First-principles data

## Au2HgSiTe4 (I-4)
HSE06 results
calculated band gap: 0.2 eV

## Au2Se (Pn-3m)
r²SCAN+rVV10 results
density: 9.42 g/cc
E_coh per atom: 3.34 eV atom⁻¹

## SrGe2 (P4_2/mmc)
r²SCAN results
formation energy: -0.5 eV atom⁻¹

## Th4LaSb12 (Im-3)
r²SCAN results
density: 6.65 g/cc
signed distance to the hull of all other phases (positive above): 513 meV atom⁻¹
E_coh per atom: 3.75 eV atom⁻¹
density of states at the Fermi level: 0.46 per eV per atom

## Sr2SeS (Fd-3m)
r²SCAN+rVV10 results
total magnetic moment per atom: 0.0 μ_B/atom

## MnLi3H6 (R-3)
r²SCAN results
density: 1.65 g/cc
signed distance to the hull of all other phases (positive above): 16 meV atom⁻¹
E_coh per atom: 2.48 eV atom⁻¹

## MnCuSI (Cc)
HSE06 results
total magnetic moment per atom: 0.0 μ_B/atom

## IrBa2O4 (I4/mmm)
r²SCAN+rVV10 results
remark: the magnetic order is undecided
maximum on-site magnetic moment: 0.37 μB
magnetization: 0.09 T
magnitude of the spin polarisation P at the Fermi energy: 27 %
energy by which FM order is favored over the best competing order: 0.0 meV per magnetic atom
expt.: ordered moment 0.34 μB (for Ir, muon spin rotation)

## AsF3 (Pna2_1)
r²SCAN+D4 results
density: 3.53 g/cc
signed distance to the hull of all other phases (positive above): -103 meV atom⁻¹

## W11Pr4Ra9O48 (P-4)
r²SCAN results
volume per atom: 17 Å3/atom

## PuNiCl6 (R-3)
r²SCAN+U results
maximum on-site magnetic moment: 3.86 μB
magnetization: 0.12 T

## CaSrCs2Br6 (Fm-3m)
r²SCAN+rVV10 results
volume per atom: 39 Å3/atom

## K2CuAuCl6 (I4/mmm)
r²SCAN+rVV10 results
formation energy: -1.3 eV atom⁻¹

## Gd2RhAl6Si4 (R-3m)
r²SCAN results
density: 4.55 g/cc
signed distance to the hull of all other phases (positive above): 5 meV atom⁻¹
E_coh per atom: 4.65 eV atom⁻¹
density of states at the Fermi level: 0.26 per eV per atom

## PdO2 (P-3m1)
r²SCAN+rVV10 results
density: 6.89 g/cc
E_coh per atom: 3.86 eV atom⁻¹
expt.: PdO2 (rutile, P42/mnm): density 7.44 g/cm³ (powder, pycnometric)

## Cs2Se (Pnma)
rev-vdW-DF2 results
total magnetic moment per atom: 0.0 μ_B/atom

## LiGaGe (P63mc)
the RPA on formation and cohesion (on PBEsol's orbitals) results
RPA formation energy: -0.30 eV atom⁻¹
E_coh (RPA): 2.90 eV atom⁻¹

## Mg2SnS4 (I-4)
r²SCAN results
volume per atom: 25 Å3/atom

## HgAgCs4O4 (C2/m)
r²SCAN results
density: 5.38 g/cc
signed distance to the hull of all other phases (positive above): 47 meV atom⁻¹
E_coh per atom: 2.76 eV atom⁻¹

## Ru3Hf3Ge2Sb (P-62m)
r²SCAN results
volume per atom: 17 Å3/atom

## BaO2 (P63/mmc)
r²SCAN results
calculated minimum direct energy gap: 3.41 eV

## Si2CN4 (Aea2)
PBE results
total magnetic moment per atom: 0.0 μ_B/atom

## PtC2O2Cl2 (Cmcm), gap: HSE06, wavelength: 589, thickness: 500
r²SCAN+D4 with independent particles and HSE06's gap, at long wavelengths results
independent-particle refractive index in the long-wavelength limit: 1.78
independent-particle birefringence Δn in the long-wavelength limit: 0.248

## covellite CuS (P63/mmc)
r²SCAN results
formation energy: -0.3 eV atom⁻¹
expt.: formation enthalpy -53.1 kJ/mol (298 K)

## MoYSr2O6 (C2/m)
r²SCAN+U results
density: 5.42 g/cc
signed distance to the hull of all other phases (positive above): 0 meV atom⁻¹

## MnScP (P6_3mc)
r²SCAN results
formation energy: -0.8 eV atom⁻¹

## Cr2SbO6 (P42/mnm)
r²SCAN results
formation energy: -2.0 eV atom⁻¹

## CuLaOTe (P4/nmm)
PBE results
total magnetic moment per atom: 0.0 μ_B/atom

## Ta8V2W2O7 (Cmmm)
PBE results
formation energy: -1.5 eV atom⁻¹

## Rb2MnPdF6 (Fm-3m)
r²SCAN+U results
density: 4.70 g/cc

## Ga2Ca3P4 (C2/c)
r²SCAN results
rigidity modulus: 37 GPa
Young's modulus (Y): 92 GPa

## KYS2O8 (C2)
PBEsol results
density: 3.13 g/cc